With r2SCAN, harmonic, we obtain for Zr3NiAl2N (Fd-3m, no. 227) a lowest Γ-point optical phonon frequency (r2SCAN, negative if imaginary) of 125 1/cm, a highest Γ-point phonon frequency without LO-TO splitting (r2SCAN) of 540 1/cm, a minimum r2SCAN phonon frequency at cell-doubling zone-boundary points (negative if imaginary) of 92 1/cm, a wavenumber of the largest imaginary mode at the r²SCAN level (written as negative, 0 if absent) of 0 1/cm, a maximum phonon frequency (r2SCAN) of 540 1/cm and a ⟨ωph⟩ (r2SCAN) of 256 1/cm. Calculations on tin(II) selenide (SnSe) (P6_3/mmc, no. 194) with HSE06 yield a calculated bandgap of 0.00 eV. In experiments on SnSe (Pnma), the band gap is 0.85 eV (300 K, infrared absorption edge).